According to r2SCAN+rVV10, tetragonal As2 Rb1 Rh2 (No. 139) has a volume of 22.1 Å³ per atom.

At the DFT-r2SCAN level, ThFe2SiC (Cmcm) shows a volume of 14.7 Å³ per atom.

According to DFT-r2SCAN, monoclinic Ba8 Cd1 Ge3 (No. 6) has a volume of 40.6 Å³ per atom.

According to DFT-PBEsol, trigonal C1 N2 Nb1 Zr2 (No. 156) has a volume of 11.6 Å³ per atom.

According to DFT-r2SCAN, tetragonal As1 S1 Sc1 (No. 129) has a volume of 18.2 Å³ per atom.

At the DFT-PBEsol level, C15 YIr2 (Fd-3m) shows a volume of 17.5 Å³ per atom. In experiments on it, the volume is 17.75 Å³/atom (diffraction).

At the r2SCAN+rVV10 level, orthorhombic potassium germanium triiodide (No. 33) shows a volume of 38.7 Å³ per atom.

At the DFT-r2SCAN level, LiAlC (Pnma) shows a volume of 10.0 Å³ per atom.

At the r2SCAN+rVV10 level, rhombohedral In2 Pb1 Te4 (No. 166) shows a volume of 32.2 Å³ per atom.

At the DFT-r2SCAN level, tetragonal Ag1 Hg1 Pd1 Pt1 (No. 139) shows a volume of 16.7 Å³ per atom.

At the DFT-HSE06 level, rhombohedral B3 Ba2 Br1 S6 (No. 167) shows a volume of 28.9 Å³ per atom.

At the DFT-HSE06 level, monoclinic H3 La1 O3 (No. 12) shows a volume of 10.3 Å³ per atom.

At the r2SCAN+rVV10 level, rhombohedral B2 N1 Ti2 (No. 166) shows a volume of 8.9 Å³ per atom.

At the DFT-r2SCAN level, orthorhombic O8 Sr2 Ti3 (No. 35) shows a volume of 11.8 Å³ per atom.

At the DFT-HSE06 level, Sr2NH (R-3m) shows a volume of 19.8 Å³ per atom.

According to DFT-r2SCAN, K2TeOF4 (Cmcm) has a volume of 17.5 Å³ per atom. Experimentally, it has a volume of 17.95 Å³/atom (diffraction).